* trigonal Hf3C2 (#164): HSEsol+SOC computed band gap 0.0 eV
* hexagonal Ti2Sn (#194), -2.4% biaxial strain in the (10-10) plane: r²SCAN+SOC computed band gap 0.0 eV
* Fe2Si (P-62m), at 6 GPa: PBEsol+DMFT computed band gap 0.0 eV
* hexagonal Pd2Au3AgIn3 (#189), at 2.5 GPa: r²SCAN computed band gap 0.0 eV
* orthorhombic NiPd3Au3Al (#21): r²SCAN computed band gap 0.0 eV
* monoclinic BaNa2GeSSe3 (#8), +2% biaxial strain in the (001) plane: HSE computed band gap 2.8 eV
* BaGa2Se4 (Cccm), +1.5% biaxial strain in the (010) plane: DD-r²SCANH computed band gap 3.2 eV
* monoclinic Li2PbGeS3Se (#9): SCAN+rVV10 computed band gap 2.3 eV
* monoclinic C5H8O3S2 (#14), at 2 GPa: HSE06+D3 computed band gap 4.0 eV
* rhombohedral N (#167), at 0.5 GPa: rev-vdW-DF2 (remark: doubtful: the pseudopotential, basis or grid may have caused an error) computed band gap 6.8 eV; vs lab value: N2 (Pa-3): optical gap = 8.5 eV (film, 6 K, VUV absorption)
* tetragonal ZrCoAs (#129), on the lattice of ZrIrAs: HISS computed band gap 0.0 eV
* WSSe (Cm): rev-vdW-DF2 computed band gap 1.0 eV; vs lab value: WSSe (P3m1): optical gap = 1.89 eV (film, 1 layer, 4 K, reflectance contrast and photoluminescence)